Calculated properties

crystal; space group; system; observed; functional; room-temperature resistivity [μΩ·cm]
Rb; Im-3m; +1.6% biaxial strain in the (111) plane; unstrained Rb (Im-3m): resistivity 11.29 μΩ cm (273 K); GGA-PBEsol; 15.6
ZrHfCN; P3m1, no. 156; -; -; GGA-PBEsol; 26.4
HfMo3N4; P-6m2; -; -; GGA-PBEsol; 64.0
TiZr2N3; P-3m1; -; -; GGA-PBEsol; 16.6
TaWMo2; F-43m; -; -; r²SCAN; 5.3
CuAgIrAl; P3m1, no. 156; in the RuIrAgCu lattice; -; GGA-PBEsol; 12.9
AlB2-type VB2; P6/mmm; -0.75% uniaxial strain along [11-20]; unstrained VB2 (P6/mmm): resistivity 41 μΩ cm (295 K); r²SCAN; 8.1
TiNbCN; P3m1, no. 156; -; -; r²SCAN; 89.2
Al2Au; Fm-3m, no. 225; in the AuIn2 lattice; unstrained Al2Au (face-centred cubic, Fm-3m): resistivity 7.9 μΩ cm; r²SCAN; 17.8
TiZrN2; P4/nmm, no. 129; 2/2 superlattice; -; GGA-PBEsol; 25.6
CuRu3; P-6m2, no. 187; -; -; GGA-PBEsol; 9.7
NiAs-type VP; -; -; -; GGA-PBEsol; 30.6
gamma-VH2; Fm-3m, no. 225; under biaxial strain of -1.5% in the (001) plane, other dimensions fixed; -; GGA-PBEsol; 11.1
δ′-NbN; -; biaxial ε∥ = -2.4%, (0001) plane; unstrained NbN (cubic, Fm-3m): resistivity 58 μΩ cm; r²SCAN; 17.9
MoReTaP3; P-6, no. 174; -; -; r²SCAN; 40.5
CaF2-type Ga2Pt; -; biaxial ε∥ = +2%, (110) plane; unstrained Ga2Pt (Fm-3m): resistivity 19.05 μΩ cm (single crystal, 293 K, four-probe); r²SCAN; 11.5
body-centered cubic Li; -; initial structure: I-43d; resistivity 8.55 μΩ cm (DC); GGA-PBEsol; 11.1
Cu3Au-type Rh3Hf; -; biaxial ε∥ = -3.6%, (001) plane; -; GGA-PBEsol; 10.5
alpha-Zr; P63/mmc; -; resistivity 40 μΩ cm (hcp, 293 K); r²SCAN; 42.3
rock-salt ZrC; Fm-3m, no. 225; +3.38% [110]/[001] shear strain; unstrained ZrC (cubic (A1), Fm-3m): resistivity 42 μΩ cm; GGA-PBEsol; 16.1
VWSi4; P4/mmm; -; -; GGA-PBEsol; 15.4
Nb3CN; R3m, no. 160; -; -; GGA-PBEsol; 38.5
CV2; P-3m1, no. 164; -; -; r²SCAN; 22.6
SiTaC2; R-3m, no. 166; -; -; r²SCAN; 20.4